compound  space group  case  theory  remark  result  measured
W<sub>2</sub>MoSi<sub>6</sub>  #21  neutral Si<sub>Mo</sub> defect, 36-atom cell, from the pure elements  SevenNet-0 (machine-learned potential)  -  formation energy E<sub>f</sub> 2.33 eV  -
CaMg<sub>3</sub>F<sub>8</sub>  #221  -  LDA  doubtful: it includes the strain energy of another functional's geometry  energy relative to the composition-weighted average of CaF<sub>2</sub> and MgF<sub>2</sub> in their Fm-3m forms 36.02 meV/atom  -
Cd3SSeTe (010)  #44  11.1 Å thick  HSE06@PBE  -  electron affinity χ 4.18 eV  -
ordered GeS<sub>0.2</sub>Se<sub>0.4</sub>Te<sub>0.4</sub>  #160  -  LAK  -  computed minimum vertical band gap 0.331 eV  -
ordered LaAl<sub>0.75</sub>Ga<sub>0.25</sub>O<sub>3</sub>  #148  -  MACE-MPA-0 (machine-learned potential)  -  mean atomic volume 11.4 Å³/atom  -
ordered W<sub>0.5</sub>Mo<sub>0.5</sub>O<sub>3</sub>  #38  vanadium-for-Mo substitution, 1 in 4  PBE  -  a-axis length 7.459 Å; b 5.517 Å; unit cell dimension c 5.566 Å; ⟨d⟩ from the doped site to its 4 NNs 1.783 Å; atomic volume change ΔΩ/Ω<sub>0</sub> -1.190 %  -
ordered Sn<sub>0.5</sub>Ge<sub>0.5</sub>S<sub>0.5</sub>Te<sub>0.5</sub>(11-20) surface  #160  8.2 Å film  PBE  -  electron affinity χ 3.94 eV  -
AlB2N3  Cm  neutral N vacancy (next to 2 B), 30-atom cell  PBE0@PBE  doubtful  computed width of the largest electronic gap close to E<sub>F</sub> 2.207 eV  -
ordered Cd<sub>0.5</sub>Zn<sub>0.5</sub>S<sub>0.75</sub>Te<sub>0.25</sub>  #156  -  Stillinger-Weber (force field)  -  B<sub>0</sub> 82 GPa  -
L12 AgPt<sub>3</sub>(111) surface  -  4.5 Å film  RPBE  -  electron work function 5.10 eV  -
RuWO<sub>5</sub>(010) surface  #38  9.8 Å film  LDA  -  electronic DOS in a window of about ±0.2 eV centered on the Fermi energy 0.312 states/eV per atom  -
rock-salt zinc oxide(001) surface  #225  13.0 Å film  PBE  -  γ<sub>surf</sub> 0.59 J m⁻²  -
ordered BiSbSe<sub>1.5</sub>S<sub>1.5</sub>  #8  -  PBE+D3(BJ)  -  computed energy band gap 0.18 eV  -
ordered LaCl<sub>1.5</sub>I<sub>1.5</sub>  #38  neutral La<sub>i</sub> defect, 24-atom cell  LDA  -  net spin magnetisation per cell 1 Bohr magnetons; maximum site-projected spin moment 0.144 Bohr magnetons  -
wolframite nickel tungstate  -  -  LDA  -  mean atomic volume 10.0 Å³/atom  volume = 10.65 Å³/atom (diffraction)
SnGe4SeTe4  Cm  neutral Sn-on-Ge antisite (site 1 of 4), 30-atom cell, from the pure elements  r2SCAN+rVV10  -  formation energy E<sub>f</sub> -0.41 eV  -